First-principles data

Compound	Symmetry	System	Theory	Remark	Result	experiment
GdN$_5$Pa$_4$	P4/nmm	-	r2SCAN meta-GGA	-	maximum local moment m$_{max}$ 6.91 μ_B; spontaneous magnetization 0.00 T; min(E$_{non}$-FM) − E$_{FM}$ -9 meV per magnetic atom	-
F$_5$Fe$_2$LiO	Cm	-	PBE+U	-	E$_{form}$ -2.52 eV/atom	-
FeO$_6$SbSr$_2$	C2/m	-	r2SCAN+U	-	theoretical lowest direct bandgap 2.57 eV	-
Mn2CoCuSb2	P-4m2	-	r2SCAN meta-GGA	-	maximum local moment m$_{max}$ 3.89 μ_B; spontaneous magnetization 0.90 T; abs((N_↑ − N_↓)/(N_↑ + N_↓)) at E$_F$ 68 %; min(E$_{non}$-FM) − E$_{FM}$ 124 meV per magnetic atom	-
ZrTaCH	P$\bar{3}$m1	-	DFT (PBE)	-	mass density 9.95 g cm⁻³; E$_{hull}$ (compound itself excluded from the hull) 32 meV/atom; cohesive energy per atom 6.82 eV/atom; N(E$_F$) 0.18 per eV per atom	-
Ca2Fe2O5	Pmm2	-	r2SCAN+U	-	E$_{form}$ -2.36 eV/atom	Ca2Fe2O5 (Pnma): formation enthalpy -2140 kJ/mol, or -2.46 eV/atom (298 K, thermochemical tables)
1T-TaSe2	P-3m1	-	r2SCAN+rVV10	-	E$_{form}$ -0.91 eV/atom	-
ST12 Si	-	-	HSE06 hybrid DFT	-	theoretical energy gap 1.71 eV	Si (Fd-3m): band gap 1.1 eV (bulk)
Y2NbB4N	P63/mmc	-	r2SCAN meta-GGA	-	mass density 5.96 g cm⁻³; E$_{hull}$ (compound itself excluded from the hull) 97 meV/atom; cohesive energy per atom 6.52 eV/atom; N(E$_F$) 0.19 per eV per atom	-
FeSeI	P21/c	-	r2SCAN+rVV10	-	theoretical energy gap 0.67 eV	-
CaHfK$_2$Se$_4$	P2/m	-	r2SCAN+rVV10	-	mass density 4.66 g cm⁻³; E$_{hull}$ (compound itself excluded from the hull) 4 meV/atom; cohesive energy per atom 4.45 eV/atom	-
O$_4$SY$_2$Zr	R$\bar{3}$m	-	r2SCAN meta-GGA	-	net spin moment 0.00 μB/atom	-
FLuO	R$\bar{3}$m	-	G0W0 with spin-orbit coupling	-	theoretical energy gap 7.04 eV	-
Cl$_6$Li$_2$S	P4$_2$/mnm	-	HSE06 hybrid DFT	-	theoretical lowest direct bandgap 2.91 eV	-
F$_6$LiNiSr	Cc	-	r2SCAN+U	-	mass density 3.79 g cm⁻³; E$_{hull}$ (compound itself excluded from the hull) 14 meV/atom	-
antiperovskite Cr$_3$NPt	-	spin polarisation off	r2SCAN+rVV10	-	mass density 11.07 g cm⁻³; cohesive energy per atom 4.65 eV/atom; N(E$_F$) 1.352 per eV per atom	-
Ba$_2$Br$_5$Tl	I4/mcm	-	r2SCAN+rVV10	-	E$_{form}$ -2.10 eV/atom	-
FeO$_4$Sb	Pnc2	-	r2SCAN+U	-	maximum local moment m$_{max}$ 3.98 μ_B; spontaneous magnetization 0.00 T; min(E$_{non}$-FM) − E$_{FM}$ -82 meV per magnetic atom	-
BiLiS$_2$	R$\bar{3}$m	-	DFT (PBE)	-	mean atomic volume 21.8 A^3/atom	-
Cs$_2$I$_6$MnV	Fm$\bar{3}$m	-	r2SCAN+U+rVV10	-	mean atomic volume 38.4 A^3/atom	-
KLaO$_6$Ti$_2$	I$\bar{4}$2m	-	HSE06 hybrid DFT	-	E$_{form}$ -3.14 eV/atom	-
ClCo$_2$F$_5$	C2	-	r2SCAN meta-GGA	-	net spin moment 0.00 μB/atom	-
AlF$_4$K	P4/mmm	-	r2SCAN meta-GGA	-	mass density 2.92 g cm⁻³; E$_{hull}$ (compound itself excluded from the hull) 15 meV/atom; cohesive energy per atom 4.96 eV/atom	-
BeGeLi$_2$O$_4$	P2$_1$/c	-	HSE06 hybrid DFT	-	theoretical energy gap 6.48 eV	-
ordered LaSb$_{0.5}$As$_{0.5}$	R$\bar{3}$m	-	r2SCAN meta-GGA	-	mass density 6.07 g cm⁻³; E$_{hull}$ (compound itself excluded from the hull) 17 meV/atom; cohesive energy per atom 4.99 eV/atom; N(E$_F$) 0.05 per eV per atom	-
AsNaSZr	R3m	-	HSE06 hybrid DFT	-	theoretical energy gap 0.76 eV	-
Mn$_2$O$_5$P	C2/c	-	r2SCAN+U	-	maximum local moment m$_{max}$ 4.22 μ_B; spontaneous magnetization 0.00 T; min(E$_{non}$-FM) − E$_{FM}$ -32 meV per magnetic atom	-
NdAuGe	P63mc	-	DFT (PBE)	-	mean atomic volume 22.9 A^3/atom	-
A-site-ordered perovskite Cu$_3$NdO$_{12}$Ru$_4$	-	-	r2SCAN meta-GGA	4f moments left out	net spin moment 0.20 μB/atom	-
Ag3BiRuVO8	P1	-	a learned potential, on a structure that the potential relaxed and DFT didn't	-	V$_{MLIP}$ (MLIP-relaxed geometry, not DFT-relaxed) 13.88 A^3/atom; energy of formation ΔE$_f$ from a machine-learned interatomic potential at the geometry optimized with that potential rather than DFT -1.038 eV/atom; machine-learned force field energy above the hull of competing phases (MLFF-optimised geometry, not optimised by DFT) 80 meV/atom	-
Ga$_2$Se$_4$Sr	Cccm	-	HSE06 hybrid DFT	-	theoretical lowest direct bandgap 2.89 eV	-
Cl$_4$IRb	I4/mcm	-	r2SCAN+rVV10	-	mass density 3.10 g cm⁻³; E$_{hull}$ (compound itself excluded from the hull) 40 meV/atom; cohesive energy per atom 2.28 eV/atom	-